## ordered ZnS0.5Te0.5 [I-42d, no. 122]
HSE06 results
atomic volume: 24.1 Å3/atom

## Zr3Ta3Ir2 [R32, no. 155]
r²SCAN results
theoretical band gap Eg: 0.00 eV

## Cu3C [R-3c]
TM results
average DOS within approximately ±0.4 eV of the Fermi level: 0.497 states/eV per atom

## Au2Cu [Cmcm, no. 63]
r²SCAN results
remark: doubtful: it includes the strain energy of another functional's geometry
E_f: -0.03 eV per atom

## Au [Im-3m, no. 229]
TPSS results
atomic volume: 17.5 Å3/atom
measured: Au (Fm-3m): volume 16.88 Å³/atom (293 K, diffraction)

## Cu3FeSe2S2 [P-42m, no. 111], SL with (m, n) = (2, 2)
r²SCAN results
average DOS within approximately ±0.4 eV of the Fermi level: 0.466 states/eV per atom
spin polarization near the Fermi level: 70.31 %
Voigt–Reuss–Hill shear modulus: 20.17 GPa
modulus of elasticity (Hill average): 51.54 GPa
largest atomic spin magnetic moment: 3.140 μ_B
local orbital moment on the most magnetic species: 0.036 μ_B

## Mg4ZnHgAs4 [P3m1, no. 156], SL with (m, n) = (1, 1)
PBEsol results
bulk modulus K: 60 GPa

## BaCoRhAsP [C222, no. 21], SL with (m, n) = (1, 1)
PET-OMat-S (machine-learned potential) results
E_f: -0.78 eV per atom

## ordered MoAs0.5P0.5 [Pmm2, no. 25], SL with (m, n) = (2, 2)
r²SCAN results
calculated density: 8.078 g cm⁻³
mean nearest-neighbour distance: 2.487 angstrom
lattice parameter a: 3.247 angstrom
cell parameter along the b axis: 3.291 angstrom
cell length c: 11.46 angstrom
avg. distance from P to its 6 NNs: 2.472 angstrom

## NbRu3 [P63/mmc, no. 194]
LDA results
average DOS within approximately ±0.4 eV of the Fermi level: 1.169 states/eV per atom

## Cs3Rb3TeSe5 [P31m, no. 157], SL with (m, n) = (2, 2)
N12-SX results
median optical transition energy: 6.936 eV

## ordered Zr0.5Ti0.5Si2 [Amm2, no. 38], SL with (m, n) = (1, 1)
vdW-DF2 results
average DOS within approximately ±0.4 eV of the Fermi level: 0.283 states/eV per atom

## RbKH2S2O6 [P-1, no. 2], SL with (m, n) = (2, 2)
PBEsol results
average electron effective mass: 1.41 m₀

## Zr4Mn3Rh [P4/mmm]
PET-OMat-S (machine-learned potential) results
bulk modulus K: 142 GPa

## Hf4GaSn [Pbcm], 2 + 2 superlattice
PBEsol results
spectral reflectance at 589 nm: 43.51 %
n(589 nm): 3.374
optical constant k at λ = 589 nm: 2.181
n(193 nm): 2.075
optical constant k at λ = 193 nm: 2.710

## perovskite-type RbNbO3 [Amm2, no. 38]
LMBJ results
remark: doubtful
harmonic average of the effective mass of holes over crystal directions: 1.971 m₀